First-principles data

We ran PBE0@PBE on CdZnTe2 (R3m) and found that its theoretical direct gap E_g,dir is 2.250 eV.
We ran PBE on a (010)-oriented GaAl₂AsSb₂ surface (Imm2, no. 44) (film thickness 6.4 Å) and found that its theoretical direct gap E_g,dir is 0.479 eV.
When a sheet of ordered InSe₀.₅S₀.₅ (Cm, no. 8) (2 layers thick) is calculated with HSE06@PBE, the theoretical direct gap E_g,dir is 2.537 eV.
In the lab, bulk NaF (Fm-3m) shows a band gap of 11.5 eV. When the (110) surface of rock-salt NaF (Fm-3m) (11.3 Å film) is calculated with RPBE, the theoretical direct gap E_g,dir is 4.842 eV.
When a (112̄0)-oriented Al₂NP surface (P3m1, no. 156) (film thickness 6.9 Å) is calculated with PW91, the theoretical direct gap E_g,dir is 1.585 eV.
When a (010)-oriented In₄P₂AsSb surface (Cm, no. 8) (film thickness 8.7 Å) is calculated with r2SCAN, the theoretical direct gap E_g,dir is 1.232 eV.
In the lab, GaP0.6As0.4 (alloy, F-43m) shows a smallest direct gap of 2.16 eV (polycrystal, 1e+17 carriers per cm³, 300 K, electroreflectance). When a (112̄0)-oriented ordered GaP₀.₆As₀.₄ surface (R3m, no. 160) (film thickness 5.9 Å) is calculated with HSE03, the theoretical direct gap E_g,dir is 1.075 eV.
We ran GLLB-SC on a (010)-oriented HfSnO₄ surface (Cmmm, no. 65) (film thickness 13.6 Å) and found that its theoretical direct gap E_g,dir is 4.452 eV.
We ran PBE0@PBE on ordered Cd₀.₅Zn₀.₅S (P3m1, no. 156) and found that its theoretical direct gap E_g,dir is 3.201 eV.
As measured, bulk BiTeI (P-3m1) has a band gap of 0.38 eV. We ran HSEsol on a sheet of BiTeI (P3m1, no. 156) (2 layers thick) and found that its theoretical direct gap E_g,dir is 1.804 eV.
We ran AM05 on the (010) surface of MgCd2HgSe4 (Cm) (10.7 Å film) and found that its theoretical direct gap E_g,dir is 1.440 eV.
When a (001)-oriented ordered Ge₀.₅Si₀.₅O₂ surface (P2₁, no. 4) (film thickness 21.1 Å) is calculated with PBEsol, the theoretical direct gap E_g,dir is 2.834 eV.
We ran optB86b-vdW on a (112̄0)-oriented ordered CdS₀.₅Se₀.₅ surface (P3m1, no. 156) (film thickness 8.4 Å) and found that its theoretical direct gap E_g,dir is 1.647 eV.
We ran PBEsol+D3(BJ) on a (112̄0)-oriented Ga₂AsBi surface (P3m1, no. 156) (film thickness 6.5 Å) and found that its theoretical direct gap E_g,dir is 0.677 eV.
Experimentally, bulk SiC (cubic, F-43m) has a smallest direct gap of 6.0 eV (300 K). When a (101̄0)-oriented SiC surface (P6₃/mmc, no. 194) (film thickness 4.9 Å) is calculated with PBE (remark: doubtful: the gap is so narrow that the bands may be crossed or inverted), the theoretical direct gap E_g,dir is 0.490 eV.
We ran HSEsol on a (100)-oriented KLaHf₂O₆ surface (Imm2, no. 44) (film thickness 5.9 Å) and found that its theoretical direct gap E_g,dir is 5.040 eV.